First-principles data

Q: What does r²SCAN give for La$_{2}$HgO$_{4}$ (Pnma)?
A: The density is 7.00 g/cm³, the energy above competing phases is 58 meV/atom and the cohesive energy is 5.58 eV/atom.

Task: estimate the r²SCAN+rVV10 with HSE06 band edges result for hexagonal InGaO$_{3}$(10-10)/orthorhombic BaZnOS(110).
Answer: valence offset (film less substrate) -1.52 eV and conduction offset (film less substrate) -1.61 eV

Task: estimate the a dielectric-dependent hybrid with spin–orbit coupling result for BaTiO$_{3}$/PbTiO$_{3}$ grown on SrTiO$_{3}$(001) (remark: this method failed a lab check: barrier for electrons).
Answer: electron barrier from the first layer into the second 0.0928 eV

Q: What does r²SCAN+rVV10 give for zinc-blende GaP (F-43m)?
A: The volume is 20 Å³/atom.
Experimentally, GaP (F-43m) has a volume of 20.24 Å³/atom (diffraction).

Q: What does r²SCAN+rVV10 with HSE06 band edges give for tetragonal BaTiO$_{3}$(100) covered by hexagonal Co(10-10) (remark: this method failed a lab check: a barrier's change between two metals on one substrate)?
A: The electron barrier is 0.277 eV and the hole barrier is 3.01 eV.

Task: estimate the r²SCAN+rVV10 result for Pnnm FeP2(001) on Pnma LaRhO3(110), fit 2.
Answer: work of separation 2.87 J/m², shortest distance across 1.66 Å and interface dipole 2.04 eV

Task: estimate the r²SCAN+rVV10 result for trigonal TiSe$_{2}$(0001) deposited on cubic PbSe(100) (remark: this method failed a lab check: work of separation).
Answer: work of separation 0.421 J/m²

Q: What does r²SCAN+rVV10 give for orthorhombic Cu$_{3}$Sn(021) deposited on antiperovskite Na$_{3}$OCl(100) (remark: this method failed a lab check: work of separation)?
A: The work of separation is 1.08 J/m².

Task: estimate the r²SCAN result for ordered ZnSe$_{0.75}$S$_{0.25}$ (P-43m).
Answer: magnetic moment 0.0 μB/atom

Task: estimate the r²SCAN+rVV10 result for tetragonal CuGaS$_{2}$(110) deposited on orthorhombic YF$_{3}$(010).
Answer: work of separation 0.331 J/m², shortest distance across 1.86 Å and interface dipole 0.625 eV

Task: estimate the r²SCAN+rVV10 with HSE06 band edges result for antiperovskite K$_{3}$AuO(110)/tetragonal AlInAs$_{2}$(100) [zincblende (110)].
Answer: valence offset (film less substrate) 0.629 eV and conduction offset (film less substrate) 0.639 eV

Task: estimate the r²SCAN+rVV10 with HSE06 band edges result for tetragonal BaO$_{2}$(001)/cubic Si(100), coincidence cell 2.
Answer: valence offset (film less substrate) -0.389 eV and conduction offset (film less substrate) 2.35 eV

Q: What does r²SCAN give for TaB$_{2}$ deposited on AlP(110)?
A: The interface energy is 1.37 J/m².

Task: estimate the r²SCAN result for Y$_{2}$Ga$_{7}$(001) surface (C2/m).
Answer: work function 4.7 eV

Q: What does r²SCAN with hybrid band edges give for a PrYO$_{3}$/4H-SiC stack (remark: a learned potential made the glass; 4f levels left out)?
A: The hole barrier is 2.16 eV.

Q: What does r²SCAN+rVV10 give for monoclinic ZnSiO$_{3}$(110) deposited on rhombohedral Ga$_{2}$O$_{3}$(10-11)?
A: The work of separation is 1.08 J/m², the shortest distance across is 1.88 Å and the interface dipole is 0.0639 eV.

Q: What does r²SCAN+rVV10 with HSE06 band edges give for Pnma LaInO3(100) on Pn-3m Cu2O(110), fit 2?
A: The valence offset (film less substrate) is -2.06 eV and the conduction offset (film less substrate) is 0.338 eV.

Task: estimate the r²SCAN+rVV10 result for cubic Ca(100) deposited on rocksaline MgMoN$_{2}$(10-10), coincidence cell 2.
Answer: shortest distance across 2.35 Å and interface dipole -0.581 eV

Q: What does HSE06 with spin–orbit coupling give for In$_{0.1875}$Al$_{0.125}$Ga$_{0.6875}$As/In$_{0.3125}$Ga$_{0.6875}$As$_{0.0625}$P$_{0.9375}$ grown on GaAs(001)?
A: The electron barrier from the first layer into the second is 0.279 eV, the hole barrier from the first layer into the second is 0.393 eV, the theoretical first layer's gap is 1.23 eV and the theoretical second layer's gap is 1.90 eV.

Q: What does r²SCAN+rVV10 with HSE06 band edges give for monoclinic ZrSe$_{3}$(001)/cubic SrTiO$_{3}$(110)?
A: The valence offset (film less substrate) is 1.13 eV and the conduction offset (film less substrate) is -1.26 eV.

Task: estimate the r²SCAN+rVV10 result for hexagonal Ru(0001) deposited on tetragonal CoPt(101).
Answer: work of separation 4.96 J/m², shortest distance across 2.64 Å and contact potential 0.0677 eV

Task: estimate the r²SCAN+rVV10 with HSE06 band edges result for Ag(001) on top of Hf-terminated SrHfO$_{3}$(101) (orthorhombic perovskite structure).
Answer: electron barrier 2.29 eV

Q: What does r²SCAN+rVV10 give for B2 HoRh(100) deposited on trigonal Ni$_{2}$In$_{3}$(01-11), coincidence cell 2?
A: The work of separation is 3.19 J/m², the shortest distance across is 2.51 Å and the contact potential is 0.109 eV.

Q: What does r²SCAN+rVV10 with HSE06 band edges give for cubic ZrO$_{2}$(111)/cubic SrO(100)?
A: The valence offset (film less substrate) is -2.71 eV and the conduction offset (film less substrate) is -2.49 eV.

Q: What does HSE06 with spin–orbit coupling give for Si$_{0.46875}$Ge$_{0.4375}$Sn$_{0.09375}$/Ge$_{0.28125}$Si$_{0.71875}$ grown on Si(001)?
A: The electron barrier from the first layer into the second is -0.0323 eV, the hole barrier from the first layer into the second is 0.501 eV, the theoretical first layer's gap is 0.446 eV and the theoretical second layer's gap is 0.915 eV.

Q: What does r²SCAN+rVV10 give for cubic FeNi$_{3}$(110) deposited on α-B$_{6}$O(01-12)?
A: The shortest distance across is 1.85 Å and the interface dipole is -0.413 eV.

Task: estimate the r²SCAN+rVV10 result for marcasite-type CuSe$_{2}$(101) deposited on bcc W(100).
Answer: work of separation 4.51 J/m², shortest distance across 2.54 Å and contact potential 0.811 eV

Task: estimate the r²SCAN+rVV10 with HSE06 band edges result for Im-3m Na(110) on R-3m CdCN2(01-12) (remark: this method failed a lab check: a barrier's change between two metals on one substrate).
Answer: electron barrier 1.18 eV and hole barrier 2.41 eV

Task: estimate the r²SCAN+rVV10 result for fcc Pt(110) deposited on tetragonal CuAlSe$_{2}$(110).
Answer: shortest distance across 2.39 Å and interface dipole 0.471 eV

Task: estimate the r²SCAN+rVV10 result for F-43m GaP(100) on I-42m Ag2ZnSnS4(001).
Answer: work of separation 1.39 J/m², shortest distance across 2.39 Å and interface dipole 0.836 eV

Task: estimate the r²SCAN result for beta-Mo$_{2}$N(001) surface.
Answer: work function 3.7 eV
In experiments on Mo2N (phase not stated), the work function is 5.33 eV.

Q: What does r²SCAN+rVV10 give for rhombohedral RbYS$_{2}$(11-20) deposited on cubic Gd$_{2}$O$_{3}$(110)?
A: The work of separation is 0.988 J/m², the shortest distance across is 2.15 Å and the interface dipole is 0.672 eV.